Calculated properties

| Formula | Symmetry | System | Theory | Average volume per atom [Å3/atom] | measured |
|---|---|---|---|---|---|
| rock-salt lutetium monosulfide | No. 225 | - | PBE+D3(BJ) | 18.6 | volume 18.85 Å³/atom (diffraction) |
| ordered Hf$_{0.5}$Zr$_{0.25}$Ti$_{0.25}$O$_{2}$ | No. 3 | +1% biaxial strain in the (001) plane | DFT (PBEsol) | 13.4 | - |